First-principles data

- Na$_2$GdCl$_5$ in Pnma: r2SCAN meta-GGA (remark: the magnetic order is undecided) net magnetization 0.88 μ_B/atom
- LaCuGa$_2$ in Cmcm: r2SCAN meta-GGA volume per atom 20.4 Å³ per atom
- Hf$_2$TcRh in P4/mmm: r2SCAN meta-GGA γ (most stable face and termination) 2.09 J/m2, electron work function for the energetically most favorable surface orientation and termination 3.72 eV
- Y$_2$PdAl in P4/mmm: r2SCAN meta-GGA modulus of elasticity in shear 31 GPa, elastic modulus 82 GPa
- LaZn$_2$PN$_4$ in I$\bar{4}$2m: an estimate of Ce³⁺'s light (PBEsol ΔSCF and a learned potential's force constants) predicted Stokes shift ΔS of the Ce³⁺ activator 0.13 eV, estimated bandwidth of each component of the Ce³⁺ emission doublet at 300 K 151 meV
- (110) PrRh₂Pb surface in Fm3̄m: learned potential, on a structure that it relaxed and DFT didn't CO adsorption energy from a machine learning potential (structure relaxed with that potential, not DFT) -1.45 eV
- ZrTiMo in Imma, (010) surface: r2SCAN meta-GGA surface energy per unit area 2.25 J/m2
- AlB2-type ZrB2 in P6/mmm, interstitial Co: r2SCAN meta-GGA binding energy (BE) of one additional Co atom -6.93 eV, partial atomic volume of a single added Co atom 18.4 Å³, Co-induced change in net cell magnetic moment (one atom added) 0.00 μB
- Ti$_3$Si$_2$ in P4/mbm, (211) surface: RPBE adsorption energy of atomic nitrogen at the GGA-RPBE level -2.35 eV
- Ru$_2$Ge$_3$ in Pbcn, Fe in an interstitial position: r2SCAN meta-GGA partial atomic volume of a single added Fe atom 13.4 Å³, Fe-induced change in net cell magnetic moment (one atom added) 2 μB
- Hg$_2$ZnSe$_3$ in Cc, F in an interstitial position: the study of a defect (r2SCAN+rVV10, against HSE06's band edges) defect formation energy E$_f$ (E$_F$ at midgap, most favorable chemical potentials) 1.28 eV, interstitial E$_f$ at E$_F$ = E$_g$/2 (elemental chemical potential) -1.82 eV
- Ba$_2$Ga$_6$O$_{11}$ in Pnnm: HSE06 hybrid DFT calculated E$_{gap}$ 4.54 eV
- BiIn3S6 in P21/m, (101) surface: r2SCAN+rVV10 surface energy per unit area 0.44 J/m2
- Ta$_5$W$_5$Mo$_2$ in C2/m: r2SCAN meta-GGA volume per atom 16.6 Å³ per atom
- Sr3CdV12O32 in C2/m: r2SCAN+U bulk modulus K 65 GPa
- NaCaLuF6 in Imm2: r2SCAN+U ΔSCF, scaled to measurement estimated energy of the first Ce³⁺ 4f–5d absorption band 4.05 eV